Calculated properties

| Compound | Space group | System | Functional | Remark | Result | observed |
|---|---|---|---|---|---|---|
| K5AuP2 | R-3m | - | r2SCAN meta-GGA | - | energy of formation -0.5 eV/atom | - |
| VAg3S2Te2 | Cmm2 | - | mBEEF | - | volume 29 Å³/atom | - |
| Pd3Zr | I4/mmm | - | AM05 | - | energy of formation -0.8 eV/atom | Pd3Zr (P63/mmc): formation enthalpy -338 kJ/mol |
| HfCuInSe3 | Cmcm | - | HSE06 hybrid DFT | - | calculated band gap 0.7 eV | - |
| LaPdGa2Si | I4mm | - | r2SCAN meta-GGA | without LO-TO splitting | top optical phonon 324 cm-1 | - |
| ordered In0.2Al0.8N | Imm2 | - | HSE06 hybrid DFT | - | calculated band gap 3.4 eV | In0.2Al0.8N (alloy, P63mc): band gap 4.44 eV (film, in the basal plane, 300 K, spectroscopic ellipsometry) |
| NiMn2Cr | Fm-3m | ε_biax = +3.6% in the (001) plane | DFT-LDA | doubtful | net moment 0.8 μB/atom | - |
| SnLi2GeSe3S | Cm | (100)-plane biaxial strain: +1.6%, cell clamped out of plane | DFT (PBEsol) | - | energy relative to the unstrained cell 3.302 meV/atom; mean in-plane stress, positive in tension 1.400 GPa | - |
| SnCaTe2 | R-3m | - | DFT (PBEsol) | - | bulk modulus 43 GPa | - |
| AsPO2F6 | P-1 | pressure: 4 GPa | HSE06+D3(BJ) | - | calculated band gap 7.5 eV | - |
| Cd2Zr3O8 | C2/m | -2.4% uniaxial strain along [001], other dimensions held | HSE06 hybrid DFT | - | calculated band gap 5.0 eV | - |
| RuW2Ta | Pm | - | DFT (PBEsol) | - | lowest optical phonon at the zone centre (negative if imaginary) 112.8 cm⁻¹; electron-phonon coupling constant λ 0.960; electrons' mean free path at 300 K 3.139 nm | - |
| Ni2Mn3 | Immm | - | AM05 | doubtful | net moment 0.0 μB/atom | - |
| VNi2Ag | P4/mmm | on the lattice of VPd2Ag | HISS | - | calculated band gap 0.0 eV | - |
| CsCoS2 | Immm | - | BEEF-vdW | doubtful: it includes the strain energy of another functional's geometry | energy of formation -0.7 eV/atom | - |
| ZnCd2Se3 | P3m1 | - | WC | - | volume 27 Å³/atom | - |